| crystal | symmetry | case | method | remark | net magnetic moment μ [μ_B/atom] | expt. |
|---|---|---|---|---|---|---|
| Fe2Pr | Fd-3m, #227 | - | PBEsol | doubtful | 0.3 | - |
| Mn2Ge | P6_3/mmc, #194 | (0001) in-plane biaxial strain of +1%, no out-of-plane cell relaxation | r2SCAN | - | 2.2 | - |
| Co3HoB2 | P6/mmm, #191 | uniaxial [11-20] strain of +3% | HSE06 | - | 0.8 | unstrained Co3HoB2 (P6/mmm): saturation moment per atom 1.627 μB (magnetization at 4.2 K up to 7 T) |
| VSi2C3 | P3m1, #156 | - | rev-vdW-DF2+SOC | - | 0.1 | - |
| RuNO2F6 | Cmmm, #65 | 6 GPa | PBEsol+SOC | - | 0.3 | - |
| L10 PtFe | - | [100] axis strained by +3%, remaining dimensions unchanged | HSE06 | - | 1.9 | unstrained PtFe (P4/mmm): net moment 1.7 μB/atom |
| PdNiFe2 | Cmmm, #65 | in the Fe2PtPd lattice | HSE06 | - | 2.0 | - |
| Zn3MnTe4 | P-42m, #111 | -0.8% (110) biaxial strain | vdW-DF2 | - | 0.0 | - |
| Cu2Rh | P-62m, #189 | - | HSE06 | - | 0.3 | - |
| CuSiSO2 | Pmc21 | at 1 GPa | vdW-DF-C09 | doubtful: the run may have ended in a false, metastable or unconverged electronic or spin state | 0.0 | - |
| Mo3HfS5Te3 | P3m1, #156 | - | rMGGAC | - | 0.1 | - |
| Rh2FeNb3 | P4/mmm, #123 | - | vdW-DF2 | - | 0.1 | - |
| MnSi2 | P6_422, #181 | - | MS-PBEl | - | 0.3 | - |
| V2Rb2BrCl5 | Amm2, #38 | - | HSE06 | not the ground state; doubtful: the run may have ended in a false, metastable or unconverged electronic or spin state | 0.5 | - |
| Co4W3Nb2 | P-3m1, #164 | - | AM05 | - | 0.8 | - |
| InTl2Co4Mn | Pmmm, #47 | - | LDA+SOC | - | 0.7 | - |